1. Bi₂Sb₄S₄Te₅, 2D sheet: DFT-r2SCAN calculated maximum bandgap in the neighbourhood of the Fermi energy 0.728 eV, calculated HOMO-LUMO energy gap ΔEHL 0.728 eV
2. tetragonal Ag₂Cu₂TiS₄ (silver copper titanium sulfide) [I-42m, no. 121]: r2SCANh calculated maximum bandgap in the neighbourhood of the Fermi energy 2.360 eV, calculated HOMO-LUMO energy gap ΔEHL 2.360 eV
3. tetragonal AgAlSe₂ (silver aluminum selenide) [P-4m2, no. 115]: DFT-HSE06 calculated maximum bandgap in the neighbourhood of the Fermi energy 1.803 eV, calculated HOMO-LUMO energy gap ΔEHL 1.803 eV; vs experiment: AgAlSe2 (I-42d): band gap 2.55 eV
4. ZrTeSe4 [C2/m]: HSE06+D3(BJ) calculated maximum bandgap in the neighbourhood of the Fermi energy 0.959 eV, calculated HOMO-LUMO energy gap ΔEHL 0.959 eV
5. PdSnS4 [C2/m], Br substituting for S (next to 1 Pd and 2 Sn), 1 in 36: sX-LDA (remark: doubtful) calculated maximum bandgap in the neighbourhood of the Fermi energy 0.741 eV
6. rhombohedral Ce₂SeF₄ [R-3m, no. 166], Cl(F) defect (6-fold site), x_Cl = 25%: DFT-HSE06 calculated maximum bandgap in the neighbourhood of the Fermi energy 2.098 eV, calculated HOMO-LUMO energy gap ΔEHL 0.168 eV, net spin magnetisation per cell 2 Bohr magnetons, maximum atom-resolved spin moment 0.945 Bohr magnetons
7. tetragonal AgAlGeS₄ [I-4, no. 82], neutral Va(S) defect, 35 atoms per supercell: DFT-HSE06 calculated maximum bandgap in the neighbourhood of the Fermi energy 3.033 eV, calculated HOMO-LUMO energy gap ΔEHL 3.033 eV
8. monoclinic CaCr₂O₆ (calcium chromium oxide) [C2/m, no. 12]: HSE12 (remark: doubtful) calculated maximum bandgap in the neighbourhood of the Fermi energy 2.889 eV
9. trigonal CsAgPbF₆ (cesium silver lead fluoride) [P312, no. 149]: r2SCAN+rVV10 calculated maximum bandgap in the neighbourhood of the Fermi energy 2.654 eV, calculated HOMO-LUMO energy gap ΔEHL 1.572 eV
10. tetragonal CaAg₂SnS₄ (calcium silver tin sulfide) [I-42m, no. 121], N(S) defect, 1 out of 16: DFT-PBEsol (remark: doubtful: the moment doesn't fit the electron count, so bands are partly filled on this k-mesh) calculated maximum bandgap in the neighbourhood of the Fermi energy 0.609 eV, calculated HOMO-LUMO energy gap ΔEHL 0.000 eV
11. akimotoite (MgSiO₃): BLYP calculated maximum bandgap in the neighbourhood of the Fermi energy 6.380 eV, calculated HOMO-LUMO energy gap ΔEHL 6.380 eV; vs experiment: MgSiO3 (enstatite, Pbca): band gap 8.8 eV (300 K, normal-incidence specular reflectance)
12. SrV3O7 [Pmmn], Ta substituting for V (9-fold site), 1 in 12: DFT-r2SCAN calculated maximum bandgap in the neighbourhood of the Fermi energy 1.258 eV, calculated HOMO-LUMO energy gap ΔEHL 0.138 eV
13. monoclinic N₅S₅Cl [C2/c, no. 15], P(N) defect (site 1 of 3), 1 out of 20: r2SCAN+D3(BJ) calculated maximum bandgap in the neighbourhood of the Fermi energy 1.477 eV, calculated HOMO-LUMO energy gap ΔEHL 1.477 eV
14. trigonal Cd₂Hg₃ZnSe₆ (cadmium mercury zinc selenide) [P3m1, no. 156], neutral Se(Hg) defect (site 3 of 3), 36 atoms per supercell: DFT-HSE06 calculated maximum bandgap in the neighbourhood of the Fermi energy 0.886 eV, calculated HOMO-LUMO energy gap ΔEHL 0.886 eV
15. Ga8Te3S5 [P1], P substituting for S (site 4 of 5), 1 in 10: r2SCAN+D3(BJ) calculated maximum bandgap in the neighbourhood of the Fermi energy 0.858 eV, calculated HOMO-LUMO energy gap ΔEHL 0.000 eV
16. rhombohedral Ga₃Al₄P₇ (gallium aluminum phosphide) [R3, no. 146]: DFT-PBEsol calculated maximum bandgap in the neighbourhood of the Fermi energy 1.472 eV, calculated HOMO-LUMO energy gap ΔEHL 1.472 eV